Computed values

According to DFT-PBE, ZrVN2 in P4/mmm has a density of states N(E) averaged over approximately E<sub>F</sub> ± 0.2 eV of 0.718 states/eV per atom, a ⟨v<sub>F</sub>⟩ of 3.993 10⁵ m/s, a degree of spin polarisation around E<sub>F</sub> of 41.09 % and a largest local magnetic moment (spin contribution) of 0.996 Bohr magnetons.

According to DFT-PBE, Na2CuF4 in P21/c (+1% uniaxial strain along [010]) has a d<sub>max</sub> from Na to its first coordination shell of 2.734 Å and an average strain perpendicular to the loading direction of -0.336 %.

According to DFT-PBE, TiTaMo4 in P2/m has a density of states N(E) averaged over approximately E<sub>F</sub> ± 0.2 eV of 0.805 states/eV per atom.

According to DFT-PBE, HfZr<sub>3</sub>O<sub>8</sub> in #38 (-3% biaxial strain parallel to (001)) has a unit-cell parameter a of 3.500 Å, a lattice parameter b of 7.000 Å, a unit-cell parameter c of 10.68 Å, a crystallographic density D<sub>x</sub> of 7.365 g cm⁻³, an average nearest-neighbor distance ⟨d<sub>NN</sub>⟩ of 2.042 Å and a shortest Zr–neighbor distance in the first coordination shell of 2.040 Å.

According to GFN1-xTB (tight binding), fcc Cu has an average volume per atom of 14.0 Å^3/atom. When it is measured, the volume is 11.49 Å³/atom (180 K, diffraction).

According to DFT-PBEsol, SiO<sub>2</sub> in #227 (+2.4% strain along the [111] axis, no transverse cell relaxation) (remark: without LO-TO splitting) has a highest phonon wavenumber at q = 0 (without LO–TO splitting) of 1154 cm^-1. As measured, unstrained SiO2 (P42/mnm) has a highest zone-centre phonon of 966.2 cm⁻¹ (Raman).

According to SevenNet-0 (machine-learned potential), InAl<sub>5</sub>As<sub>6</sub> in #25 has a θ<sub>D</sub> from elastic constants of 312.3 K.

At the SCAN level, WSe<sub>3</sub> in #113 shows a formation energy from the elements of 0.02 eV per atom.

According to DFT-PBE, ZrMoCN in #164 has an average volume per atom of 11.6 Å^3/atom.

According to DFT-PBE, Ga<sub>3</sub>As<sub>2</sub>Bi in #119 has a lowest zone-centre optic mode frequency (negative when imaginary) of 40.88 cm^-1.

At the DFT-r2SCAN level, PbBiGaTe<sub>4</sub> in #119 shows a formation energy from the elements of -0.13 eV per atom.

According to DFT-PBEsol, TaNiSi in #216 has a stiffness matrix element C44 of 80.56 GPa, a Hill-averaged Poisson ratio of 0.328, a v<sub>L</sub> (polycrystal) of 5.529 km s⁻¹, a S-wave velocity of the polycrystalline material of 2.799 km s⁻¹ and a θ<sub>D</sub> from elastic constants of 381.2 K.